DFT results

K2LiBiCl6 (P4/mmm) was studied in GW (G0W0@PBE), where its computed lowest direct bandgap equals 2.696 eV.

MgCdTe2 (P-4m2) (uniaxial ε_[001] = +2.4%, ε⊥ = 0) was studied in PBE0@PBE, where its computed lowest direct bandgap equals 2.831 eV.

Within HSE06@PBE, LiYSi2O6 (P4/mmm) (at 4 GPa) is found to have a computed lowest direct bandgap of 7.540 eV.

HfNF (P-1) (+1% biaxial strain in the (001) plane) was studied in HSE06@PBE, where its computed lowest direct bandgap equals 4.267 eV.

Within DFT-HSE06, CdSn5S6 (Cmm2) is found to have a computed lowest direct bandgap of 0.834 eV.

Ba4HfZrTi2O12 (I4/mmm) was studied in DFT (LDA), where its computed lowest direct bandgap equals 2.348 eV.

Within HSE06@PBE, a sheet of Hf2SnS3Se3 (+3% biaxial strain in its plane) is found to have a computed lowest direct bandgap of 1.587 eV.

HfSi2N4 (Pm) was studied in DFT (LDA), where its computed lowest direct bandgap equals 2.537 eV.

Ge2Sc2O5 (P-3m1) was studied in r2SCAN+rVV10, where its computed lowest direct bandgap equals 1.136 eV.

Within PBE+D3(BJ), AuInCl4 (C2/m) is found to have a computed lowest direct bandgap of 0.901 eV.

Within DFT-PBE, Al4P3As (P-4m2) is found to have a computed lowest direct bandgap of 1.526 eV.

As measured, unstrained GeO2 (rutile, P42/mnm) has an optical gap of 5.35 eV (direct-allowed transition). rutile GeO2 (P42/mnm) (+2.4% biaxial strain in the (001) plane) was studied in DFT (LDA), where its computed lowest direct bandgap equals 0.977 eV.

In the lab, MgSiO3 (enstatite, Pbca) shows a band gap of 8.8 eV (300 K, normal-incidence specular reflectance). akimotoite (magnesium metasilicate) (R-3) was studied in PW91, where its computed lowest direct bandgap equals 5.997 eV.

A sheet of tungsten disulphide (WS2) (+4.8% in-plane biaxial strain) was studied in DFT-HSE06, where its computed lowest direct bandgap equals 1.803 eV.

Within DFT-HSE06, a sheet of MoS3 (+1% biaxial strain in its plane) is found to have a computed lowest direct bandgap of 1.394 eV.

BAlN2 (P3m1) was studied in HSE06@PBE, where its computed lowest direct bandgap equals 6.508 eV.

Within DFT-r2SCAN, ScInAl2N4 (I-4) (-1.2% uniaxial strain along [001]) is found to have a computed lowest direct bandgap of 3.294 eV.

Within HSE06@PBE, Ge3Si7 (Imm2) (-1.5% biaxial strain in the (001) plane) is found to have a computed lowest direct bandgap of 1.512 eV.

Within B3LYP, Al2PAs (P3m1) (keeping the Ga2PAs lattice) is found to have a computed lowest direct bandgap of 3.230 eV.

Hf3GeO8 (P-4m2) was studied in GW (G0W0@PBE), where its computed lowest direct bandgap equals 2.451 eV.

Pb5STe4 (I4/mmm) (at 3 GPa) was studied in HSEsol, where its computed lowest direct bandgap equals 0.433 eV.

Experimentally, unstrained BaTiO3 (P4mm) has a smallest direct gap of 3.05 eV (298 K, optical absorption). rhombohedral barium titanium oxide (R3m) (biaxially strained by -1% in the (0001) plane) was studied in DFT-PBEsol, where its computed lowest direct bandgap equals 2.501 eV.

Measurements on LiZnAs (F-43m) find a band gap of 1.51 eV (300 K, optical absorption edge). half-Heusler lithium zinc arsenide was studied in GW (G0W0@PBE), where its computed lowest direct bandgap equals 1.169 eV.

Ga2Al2AsP3 (Fmm2) was studied in PBE+D3(BJ), where its computed lowest direct bandgap equals 1.646 eV.

full-Heusler NbFe2Al (biaxially strained by -0.75% in the (001) plane) was studied in GLLB-SC, where its computed lowest direct bandgap equals 0.596 eV.

Within DFT-PBE, TiSiO4 (Cmmm) (-0.75% biaxial strain in the (010) plane) is found to have a computed lowest direct bandgap of 1.117 eV.

GaY2BN4 (Cm) was studied in DFT-PBE, where its computed lowest direct bandgap equals 0.606 eV.

barium zinc oxide (BaZnO2) (P3_121) was studied in HSE06@PBE, where its computed lowest direct bandgap equals 3.864 eV.

Within AM05, In3P2As (C222) (uniaxial ε_[010] = +1.5%, ε⊥ = 0) (remark: doubtful: the gap is so narrow that the bands may be crossed or inverted) is found to have a computed lowest direct bandgap of 0.066 eV.

Bi2Sb2S3Te3 (Cm) (biaxially strained by +2% in the (010) plane) was studied in DFT (LDA), where its computed lowest direct bandgap equals 0.488 eV.

Within DFT-PBE, Ca4PdO6 (R-3c) (-3.6% (0001) biaxial strain, out-of-plane dimension fixed) is found to have a computed lowest direct bandgap of 1.794 eV.

Within GW (G0W0@PBE), hydrogen sulphide (H2S) (P4_2nm) is found to have a computed lowest direct bandgap of 6.895 eV.